First-principles data

Within PET-OMat-S (machine-learned potential), Ca4TaNbAs6 (C2) is found to have a V/N of 28.6 Å³/atom.
HfZnCuAl (F-43m) was studied in HISS, where its V/N equals 15.4 Å³/atom.
Within GGA-PBEsol, lithium peroxide (LiO) (P42/mnm) ((001) plane strained biaxially by -3%) is found to have a V/N of 9.3 Å³/atom. Experimentally, unstrained LiO (P63/mmc) has a volume of 8.47 Å³/atom (diffraction).
Within GGA-PBEsol, BaLaNi2Sb2 (P-3m1) is found to have a V/N of 25.0 Å³/atom.
CaLaNi2Si4 (Amm2) (at 6 GPa) was studied in GGA-PBEsol, where its V/N equals 16.2 Å³/atom.
In2TeMoO8 (Cmmm) was studied in MACE-MPA-0 (machine-learned potential), where its V/N equals 12.9 Å³/atom.
Mg6Tl2N (Fm-3m) was studied in AM05, where its V/N equals 19.3 Å³/atom.
Within r²SCAN, Cu3AgBr4 (P-43m) is found to have a V/N of 24.4 Å³/atom.
Within GGA-PBEsol, AgAl4Si (P4/mmm) is found to have a V/N of 18.1 Å³/atom.
Within GGA-PBEsol, Sr4CdO5 (I4/mmm) is found to have a V/N of 16.0 Å³/atom.
SiC (P3m1) (-1.5% uniaxial strain along [11-20]) was studied in AM05, where its V/N equals 10.2 Å³/atom. Experiment gives unstrained SiC (R3m) a volume of 10.35 Å³/atom (diffraction).
Within MACE-MPA-0+D3(BJ) (machine-learned potential), Hf2ZrSSe5 (Cm) ((001) plane strained biaxially by -2%) is found to have a V/N of 22.9 Å³/atom.